Computed values

antiperovskite lithium oxide bromide; DFT (LDA); E_f -1.98 eV/atom
wurtzite boron nitride; PET-OMat-S (machine-learned potential) (remark: doubtful: it includes the strain energy of another functional's geometry); E_f -1.25 eV/atom [lab value: formation enthalpy = -262 kJ/mol (w-BN (wurtzitic), 298 K, derived from measured w-BN to h-BN transformation enthalpy, differential scanning calorimetry)]
vacancy-ordered double perovskite Cs2SnCl6 (space group Fm-3m), -2% biaxial strain in the (001) plane; DFT-PBE; softest optical mode frequency at q = 0 (negative if unstable) 36.04 cm-1; mean high-frequency relative permittivity 2.750; orientationally averaged refractive index in the long-wavelength limit 1.658 [lab value: unstrained Cs2SnCl6 (cubic, Fm-3m): refractive index = 1.672 (at 589 nm)]
trigonal Hg₄SSeTe₂ (space group P3m1, No. 156); DFT-PBE; stiffness matrix element C44 10.91 GPa; Poisson's ratio (Hill) 0.355; vL (polycrystal) 2.715 km s⁻¹; S-wave velocity of the polycrystalline material 1.287 km s⁻¹; θD from elastic constants 134.6 K
Al2SeS (space group P-6m2); PBE+D3(BJ); static relative permittivity 8.3
rhombohedral CaBi₂SnO₆ (space group R-3, No. 148), +0.75% (0001) biaxial strain; PBE+D3(BJ); strain energy per atom 1.164 meV/atom; average in-plane normal stress (+ tensile, − compressive) 1.593 GPa
W4VN5 (space group I4/m), at 3 GPa; BLYP (remark: doubtful); electronic DOS in a window of about ±0.2 eV centered on the Fermi energy 0.525 states/eV per atom; highest spin moment of any atom 1.851 μB
cubic monostrontium ruthenate (space group Pm-3m, No. 221), at 12 GPa; DFT-PBEsol (remark: not the ground state; doubtful); volume 11.3 Å3/atom [lab value: SrRuO3 (Pnma) at ambient pressure: volume = 12.08 Å³/atom (diffraction)]
trigonal tellurium (space group P3₁21, No. 152); PBEsol+D3 (remark: without LO-TO splitting); ω_max(Γ) 127 cm-1 [lab value: highest zone-centre phonon = 141.2 cm⁻¹ (powder, Raman)]
monoclinic Sc₂InAlN₄ (space group P2/m, No. 10); DFT (LDA); E_f -1.50 eV/atom
orthorhombic manganese monotelluride (MnTe) (space group Cmc2₁, No. 36), ε = +1.5% along [010], all other strain components zero; vdW-DF2 (remark: doubtful: the k-points may have missed a band edge, or a crossing of bands); CBM effective mass 2.02 m₀
B2 AlRu; PET-MAD-S 1.6 (machine-learned potential); bulk modulus B 200 GPa [lab value: bulk modulus = 208 GPa]
SnGe2SiO8 (space group Imm2), at 8 GPa; DFT (LDA); calculated minimum direct energy gap 2.362 eV
monoclinic zinc germanium dinitride (ZnGeN₂) (space group P2₁/c, No. 14); GLLB-SC; calculated Eg 2.86 eV [lab value: ZnGeN2 (orthorhombic, Pna21): band gap = 3.3 eV (direct)]
In3Al3P5As (space group Pmm2); DFT-PBE; density 3.797 g/cm3; average nearest-neighbor distance 2.450 angstrom; unit-cell parameter a 4.064 angstrom; length of lattice vector b 12.22 angstrom; lattice constant c 5.768 angstrom; average of the 4 shortest interatomic distances from the In site 2.573 angstrom
orthorhombic Co₃NiSi₈ (space group Cmmm, No. 65); PET-OMAD-S (machine-learned potential); volume 12.6 Å3/atom
orthorhombic Mo₃VS₈ (space group Imm2, No. 44), applied [100]–[001] shear of +4.5%; vdW-DF; electronic DOS in a window of about ±0.4 eV centered on the Fermi energy 0.245 states/eV per atom
T2-MgAl₂C₂; GLLB-SC; calculated Eg 3.15 eV
Sn5CdO6 (space group P4mm), at 4 GPa; r²SCAN+D3(BJ); calculated Eg 0.00 eV
orthorhombic BaSrZr₂O₆ (space group Amm2, No. 38), uniaxial strain ε = +1.5% along [010]; DFT (LDA); hole effective mass (harmonic mean over directions) 1.264 m₀
rocksalt caesium iodide, +3% (001) biaxial strain, out-of-plane dimension fixed; MACE-MPA-0 (machine-learned potential); softest optical mode frequency at q = 0 (negative if unstable) 50.45 cm-1
Ba2TiSnO6 (space group P4/mmm), -2.4% uniaxial strain along [001]; DFT-r2SCAN; strain energy per atom 6.772 meV/atom; σ (uniaxial, tension positive) -6.630 GPa
molybdenum (Mo); TPSS; volume 15.7 Å3/atom [lab value: volume = 15.58 Å³/atom (diffraction)]
trigonal TiSiC₂ (space group P3m1, No. 156), +1.5% (0001) biaxial strain; DFT-PBEsol (remark: without LO-TO splitting); ω_max(Γ) 790 cm-1